According to r2SCAN meta-GGA, TaNbPd6 in P-6m2 (-2% biaxial strain in the (11-20) plane) has a cell length a of 5.450 Å, a unit-cell edge length c of 4.555 Å, a D_calc of 12.69 g/cc, a mean nearest-neighbour distance of 2.711 Å, a d_min(Pd–first shell) of 2.707 Å and a maximum distance from Pd to its first-shell neighbors of 2.845 Å.

At the DFT (PBEsol) level, Fe3InSn2 in P6/mmm (at 12 GPa) shows a cell length a of 5.109 Å, a unit-cell edge length c of 4.219 Å, a D_calc of 9.050 g/cc, a mean nearest-neighbour distance of 2.561 Å, a d_min(In–first shell) of 2.554 Å and a maximum distance from In to its first-shell neighbors of 2.554 Å.

At the r2SCAN meta-GGA level, CuIF6 in R-3 shows a cell length a of 5.788 Å, a unit-cell edge length c of 14.25 Å, a D_calc of 3.669 g/cc and a mean nearest-neighbour distance of 2.047 Å.

At the DFT (PBEsol) level, K2HgCl4 in C2/m (remark: doubtful) shows a cell length a of 13.98 Å.

Experimentally, unstrained Fe3Al (BiF3 type (D03), Fm-3m) has a = 5.792 Å. Experimentally, unstrained Fe3Al (Fm-3m) has a density of 6.7 g/cm³. At the DFT (PBEsol) level, Fe3Al in Fm-3m (-2.4% uniaxial strain along [111]) shows a cell length a of 5.633 Å, a D_calc of 7.234 g/cc, a mean nearest-neighbour distance of 2.390 Å, a d_min(Fe–first shell) of 2.388 Å, a maximum distance from Fe to its first-shell neighbors of 2.456 Å and an average Poisson strain of 0.410 %.

At the r2SCAN meta-GGA level, Hf4Pt3Au in Pm shows a cell length a of 5.462 Å, a length of lattice vector b of 4.297 Å, a unit-cell edge length c of 6.807 Å, a D_calc of 16.38 g/cc, a mean nearest-neighbour distance of 2.752 Å and a β angle of the conventional unit cell of 108.3 degrees.

According to HSE06 hybrid DFT, Zn5HgSe3Te3 in P3m1 has a cell length a of 4.238 Å, a unit-cell edge length c of 20.87 Å, a D_calc of 5.869 g/cc, a mean nearest-neighbour distance of 2.544 Å, a d_min(Se–first shell) of 2.467 Å and a maximum distance from Se to its first-shell neighbors of 2.653 Å.

At the HSE06+D3 level, Bi2Sb4SeTe8 in Cm (+3.6% biaxial strain in the (001) plane) shows a cell length a of 23.03 Å, a length of lattice vector b of 4.429 Å, a unit-cell edge length c of 11.09 Å, a D_calc of 6.642 g/cc, a mean nearest-neighbour distance of 2.993 Å and a d_min(Sb–first shell) of 2.713 Å.

According to r2SCAN meta-GGA, CoNiCuAl2 in P3m1 (at 9 GPa) has a cell length a of 3.853 Å, a unit-cell edge length c of 4.773 Å, a D_calc of 6.362 g/cc, a mean nearest-neighbour distance of 2.334 Å, a d_min(Cu–first shell) of 2.367 Å and a maximum distance from Cu to its first-shell neighbors of 2.739 Å.

Measurements on unstrained BaRh2As2 (tetragonal ThCr2Si2 type, I4/mmm) find a = 4.056, c = 12.797 Å (293 K, single crystal X-ray diffraction). At the r2SCAN meta-GGA level, ThCr2Si2-type BaRh2As2 (+1% uniaxial strain along [001]) shows a cell length a of 4.042 Å, a unit-cell edge length c of 13.16 Å, a D_calc of 7.612 g/cc, a mean nearest-neighbour distance of 2.646 Å, a d_min(As–first shell) of 2.448 Å and a maximum distance from As to its first-shell neighbors of 2.448 Å.

At the DFT (PBEsol) level, In4Bi in C2/m shows a cell length a of 10.51 Å, a length of lattice vector b of 4.611 Å, a unit-cell edge length c of 7.438 Å, a D_calc of 8.234 g/cc, a mean nearest-neighbour distance of 3.259 Å and a β angle of the conventional unit cell of 131.6 degrees.

According to r2SCAN meta-GGA, Ge7Si6C3 in R3m has a cell length a of 3.648 Å, a unit-cell edge length c of 72.74 Å, a D_calc of 4.237 g/cc, a mean nearest-neighbour distance of 2.175 Å, a d_min(C–first shell) of 1.987 Å and a maximum distance from C to its first-shell neighbors of 2.189 Å.

At the r2SCAN meta-GGA level, Ni2AgSn in Ama2 (at 6 GPa) shows a cell length a of 4.362 Å, a length of lattice vector b of 9.590 Å, a unit-cell edge length c of 5.350 Å, a D_calc of 10.21 g/cc, a mean nearest-neighbour distance of 2.573 Å and a d_min(Sn–first shell) of 2.567 Å.

In experiments on FeC6Sn2N6 (P-3), a = 7.181, c = 5.364 Å (Rietveld refinement of X-ray and neutron powder diffraction). According to rev-vdW-DF2, FeC6Sn2N6 in P-3 has a cell length a of 7.139 Å, a unit-cell edge length c of 5.281 Å, a D_calc of 3.202 g/cc and a mean nearest-neighbour distance of 1.372 Å.

At the HSE06+D3 level, C8H4N2S2 in P21/c shows a cell length a of 3.994 Å, a length of lattice vector b of 15.95 Å, a unit-cell edge length c of 7.201 Å, a D_calc of 1.649 g/cc, a mean nearest-neighbour distance of 1.263 Å and a β angle of the conventional unit cell of 122.4 degrees.

According to DFT (PBEsol), MnFe3Si4 in R3 has a cell length a of 6.248 Å, a unit-cell edge length c of 7.663 Å, a D_calc of 6.437 g/cc and a mean nearest-neighbour distance of 2.259 Å.

According to r2SCAN meta-GGA, VGeO4 in I41md has a cell length a of 6.234 Å, a unit-cell edge length c of 5.897 Å, a D_calc of 5.437 g/cc and a mean nearest-neighbour distance of 1.879 Å.

In experiments on Cu6SnWS8 (F-43m), a = 10.856 Å (kiddcreekite, X-ray diffraction) and the density is 4.934 g/cm³ (kiddcreekite, cubic, calculated from X-ray cell). According to r2SCAN meta-GGA, kiddcreekite (Cu6SnWS8) has a cell length a of 10.81 Å, a D_calc of 4.949 g/cc and a mean nearest-neighbour distance of 2.293 Å.

At the DFT (PBEsol) level, MnRh5Cu2 in I4/mmm shows a cell length a of 3.765 Å, a unit-cell edge length c of 14.44 Å, a D_calc of 11.30 g/cc and a mean nearest-neighbour distance of 2.606 Å.

According to HSE06 hybrid DFT, K4Na2SbBi in P-6m2 has a cell length a of 5.675 Å, a unit-cell edge length c of 11.12 Å, a D_calc of 2.853 g/cc, a mean nearest-neighbour distance of 3.464 Å, a d_min(Na–first shell) of 3.277 Å and a maximum distance from Na to its first-shell neighbors of 3.277 Å.

According to rev-vdW-DF2, ZnSb2Te in R3m has a cell length a of 4.280 Å, a unit-cell edge length c of 23.79 Å, a D_calc of 5.760 g/cc and a mean nearest-neighbour distance of 2.728 Å.

According to r2SCAN meta-GGA, IrRhSi2 in P21/m has a cell length a of 5.559 Å, a length of lattice vector b of 3.157 Å, a unit-cell edge length c of 6.341 Å, a D_calc of 10.48 g/cc, a mean nearest-neighbour distance of 2.409 Å and a β angle of the conventional unit cell of 90.19 degrees.

According to r2SCAN meta-GGA, YIn5AlN7 in R3m (+2% biaxial strain in the (0001) plane) has a cell length a of 3.339 Å, a unit-cell edge length c of 55.24 Å, a D_calc of 7.361 g/cc, a mean nearest-neighbour distance of 2.319 Å, a d_min(N–first shell) of 2.210 Å and a maximum distance from N to its first-shell neighbors of 2.375 Å.

According to r2SCAN meta-GGA, CdHg5S2Se4 in P1 has a cell length a of 7.461 Å, a length of lattice vector b of 7.465 Å, a unit-cell edge length c of 7.472 Å, a D_calc of 7.303 g/cc and a mean nearest-neighbour distance of 2.603 Å.

According to r2SCAN meta-GGA, SbNiF6 in R-3 has a cell length a of 5.219 Å, a unit-cell edge length c of 14.03 Å, a D_calc of 4.432 g/cc, a mean nearest-neighbour distance of 1.994 Å, a d_min(Ni–first shell) of 1.989 Å and a maximum distance from Ni to its first-shell neighbors of 1.989 Å.

According to DFT (PBEsol), PtNi6Ge in P-6m2 (no spin) has a cell length a of 5.022 Å, a unit-cell edge length c of 4.139 Å, a D_calc of 11.39 g/cc and a mean nearest-neighbour distance of 2.487 Å.

According to r2SCAN meta-GGA, HgInGa4Se8 in P-42m has a cell length a of 5.628 Å, a unit-cell edge length c of 11.80 Å, a D_calc of 5.448 g/cc and a mean nearest-neighbour distance of 2.489 Å.

At the r2SCAN meta-GGA level, Cu2Al5 in R-3m (+0.8% biaxial strain in the (0001) plane) shows a cell length a of 2.799 Å, a unit-cell edge length c of 45.20 Å, a D_calc of 4.255 g/cc, a mean nearest-neighbour distance of 2.645 Å, a d_min(Cu–first shell) of 2.581 Å and a maximum distance from Cu to its first-shell neighbors of 2.799 Å.

At the r2SCAN meta-GGA level, Ga3NAs2 in I-4m2 (+0.8% biaxial strain in the (001) plane) shows a cell length a of 3.785 Å, a unit-cell edge length c of 15.55 Å, a D_calc of 5.560 g/cc, a mean nearest-neighbour distance of 2.255 Å, a d_min(As–first shell) of 2.396 Å and a maximum distance from As to its first-shell neighbors of 2.400 Å.

At the DFT (PBEsol) level, HgSnS in P21/m shows a cell length a of 6.249 Å, a length of lattice vector b of 3.974 Å, a unit-cell edge length c of 6.907 Å, a D_calc of 7.439 g/cc, a mean nearest-neighbour distance of 2.748 Å and a β angle of the conventional unit cell of 113.9 degrees.

At the r2SCAN meta-GGA level, SnGe4C in Cm (-1.5% uniaxial strain along [001]) shows a cell length a of 12.83 Å, a length of lattice vector b of 3.841 Å, a unit-cell edge length c of 5.411 Å, a D_calc of 5.761 g/cc, a mean nearest-neighbour distance of 2.204 Å and a d_min(C–first shell) of 1.988 Å.

At the r²SCAN+D3(BJ) level, C4N5Se3 in P-1 shows a cell length a of 4.274 Å, a length of lattice vector b of 8.577 Å, a unit-cell edge length c of 10.14 Å, a D_calc of 3.366 g/cc, a mean nearest-neighbour distance of 1.475 Å and a d_min(C–first shell) of 1.317 Å.